| crystal | space group | case | measured | functional | remark | result |
|---|---|---|---|---|---|---|
| Na3AlP2 | Ibam, no. 72 | - | volume = 22.63 Å³/atom (diffraction) | vdW-DF-C09 | - | average volume per atom 22.1 Å^3/atom |
| K2ZrRuO6 | Fm-3m, no. 225 | - | - | DFT (PBEsol) | - | lowest ω_opt(Γ) (< 0 if imaginary) 151.6 1/cm; λ 0.133; electronic MFP λe (T = 300 K) 13.02 nm |
| ZrRh2 | Fd-3m, no. 227 | - | - | r2SCAN meta-GGA | - | calculated VBM–CBM gap 0.00 eV |
| tetragonal YC2 | I4/mmm | - | - | HSE03 | without LO-TO splitting | highest optical phonon frequency at Γ 1715 1/cm |
| GaAl4N5 | I-4, no. 82 | - | - | DFT (PBEsol) | - | Voigt–Reuss–Hill shear modulus 115.7 GPa; E_VRH 290.6 GPa; single-crystal elastic constant C11 321.9 GPa; single-crystal elastic constant C12 116.4 GPa; single-crystal elastic constant C13 155.3 GPa; single-crystal elastic constant C33 283.5 GPa |
| RbK2NaCl4 | P2/m | - | - | HSE06 hybrid DFT | - | B0 18 GPa |
| LuOI | P4/nmm, no. 129 | - | - | HSE06+D3(BJ) | doubtful: it includes the strain energy of another functional's geometry | formation energy per atom -3.06 eV per atom |
| Nb3TiRh2 | P4mm, no. 99 | - | - | DFT (PBEsol) | - | formation energy per atom -0.31 eV per atom |
| Mg2GeO4 | Imma, no. 74 | at 4 GPa | Mg2GeO4 (spinel, Fd-3m): optical gap = 5.1 eV (film, spectroscopic ellipsometry) | SCAN0 | - | calculated VBM–CBM gap 6.05 eV |
| TiMn2Ga | Fm-3m | +2.4% biaxial strain in the (001) plane, other dimensions held | - | r2SCAN meta-GGA | doubtful; without LO-TO splitting | highest optical phonon frequency at Γ 231 1/cm |
| CdSnZn2Te4 | I-4, no. 82 | +1.5% strain along the [001] axis, no transverse cell relaxation | - | PET-OMat-S (machine-learned potential) | - | lowest ω_opt(Γ) (< 0 if imaginary) 47.47 1/cm |
| In2B3N5 | I-4m2, no. 119 | at 2 GPa | - | DFT (PBEsol) | without LO-TO splitting | highest optical phonon frequency at Γ 1027 1/cm |
| Mg2In2IBr3Cl2 | Fmmm | - | - | MS2 | - | mh* (harmonic average over directions) 0.536 m₀ |
| La3Ga2 | I4/mmm, no. 139 | at the lattice parameters of La3Cd2 | - | HSEsol | - | lowest ω_opt(Γ) (< 0 if imaginary) 40.98 1/cm |
| RbCaSb | P4/nmm, no. 129 | - | - | HSE06 hybrid DFT | - | calculated minimum vertical band gap 2.262 eV |
| In2AgZn | P4mm, no. 99 | - | - | WC | doubtful | avg. Fermi velocity vF 10.71 10⁵ m/s |
| Ag4TeS7 | P1 | - | - | r2SCAN+SOC | - | calculated minimum vertical band gap 1.619 eV |
| BaCaY4O8 | F-43m, no. 216 | - | - | r2SCAN meta-GGA | - | formation energy per atom -3.59 eV per atom |
| V5Mo | C2/m, no. 12 | - | - | HSE06 hybrid DFT | doubtful: it relaxed to a cell whose proportions differ from the given one's by over 8% | formation energy per atom -0.07 eV per atom |
| K4Cu4SeS3 | Imm2, no. 44 | - | - | DFT (PBEsol) | - | calculated minimum vertical band gap 0.342 eV |
| In5Ga2Sb7 | R3m, no. 160 | - | - | PET-OMAD-S (machine-learned potential) | - | average volume per atom 32.9 Å^3/atom |
| KAu2PSe4 | I222, no. 23 | at 3 GPa | - | DFT (PBEsol) | - | average volume per atom 24.0 Å^3/atom |
| VPd7 | I4/mmm | -1% uniaxial strain along [110] | - | DFT (PBEsol) | - | lowest ω_opt(Γ) (< 0 if imaginary) 110.2 1/cm |
| Cd2SSe | I41/amd, no. 141 | at 2 GPa | - | optB88-vdW | - | lowest ω_opt(Γ) (< 0 if imaginary) 33.21 1/cm |